DFT-PBEsol run on HfRu2Ti (space group P4/mmm, tetragonal) (remark: doubtful) finished: average v_F = 6.906 10⁵ m/s
DFT (r2SCAN) run on LiAg3O2 (space group Amm2, orthorhombic) (remark: doubtful: the cell and its end members may not have kept one structure) finished: mixing energy relative to Li2O and Ag2O in the P42/mnm structure = -28.49 meV atom⁻¹
OFR2 run on NaBaBO3 (space group C2/m, monoclinic) finished: average volume per atom = 13.2 Å^3/atom [observed: volume 13.52 Å³/atom (296 K, diffraction)]
MACE-MPA-0 (machine-learned potential) run on CdTa2O6 (space group Imm2, orthorhombic) finished: formation energy from the elements = -2.62 eV/atom